Simulation summary

Calculations on ordered InTe0.25Se0.25S0.5 (P3m1) with MACE-MPA-0+D3(BJ) (machine-learned potential) yield a bulk modulus B0 of 24 GPa.
Calculations on CSi5 (P3m1) with GGA-PBE yield a bulk modulus B0 of 98 GPa.
Calculations on L12 NbZn3 with optB88-vdW yield a bulk modulus B0 of 121 GPa.
Calculations on NiAs-type MgTe with GGA-PBEsol yield a bulk modulus B0 of 50 GPa.
With DFT-LDA, we obtain for trigonal Se a bulk modulus B0 of 39 GPa. Experiment gives it a bulk modulus of 9.1 GPa (hexagonal, 298 K).
With GGA-PBE, we obtain for ZrCoP (F-43m) a bulk modulus B0 of 167 GPa.
Calculations on ordered In0.75Ga0.25Se0.75S0.25 (P3m1) with PET-OMAD-S+D3(BJ) (machine-learned potential) yield a bulk modulus B0 of 36 GPa.
Calculations on TiNbB4 (P6/mmm) with GGA-PBEsol yield a bulk modulus B0 of 284 GPa.
Calculations on Y2Se2HI (Pmm2) with PET-MAD-S 1.6 (machine-learned potential) yield a bulk modulus B0 of 31 GPa.
With r²SCAN, we obtain for B20 CoSi a bulk modulus B0 of 246 GPa. As measured, it has a bulk modulus of 207 GPa.
Calculations on fcc Cu with PET-MAD-S 1.6 (machine-learned potential) yield a bulk modulus B0 of 132 GPa. In experiments on it, the bulk modulus is 140 GPa (cold-drawn).
With GGA-PBEsol, we obtain for B1 KCl a bulk modulus B0 of 19 GPa. In experiments on KCl (Fm-3m), the bulk modulus is 17.4 GPa (ultrasonic).
Calculations on L12 VPd3 with GGA-PBE (remark: not the ground state) yield a bulk modulus B0 of 180 GPa. In the lab, VPd3 (I4/mmm) shows a bulk modulus of 180.3 GPa (ultrasonic sound velocities at 10 MHz).
With MACE-MPA-0 (machine-learned potential), we obtain for VTiSi (F-43m) (remark: doubtful: the cell is unstable against strain in DFT) a bulk modulus B0 of 112 GPa.
With SevenNet-0 (machine-learned potential), we obtain for Rb2PbCl6 (Fm-3m) a bulk modulus B0 of 8 GPa.
With DFT-LDA, we obtain for GeBi2Sb2Te7 (P-3m1) a bulk modulus B0 of 44 GPa.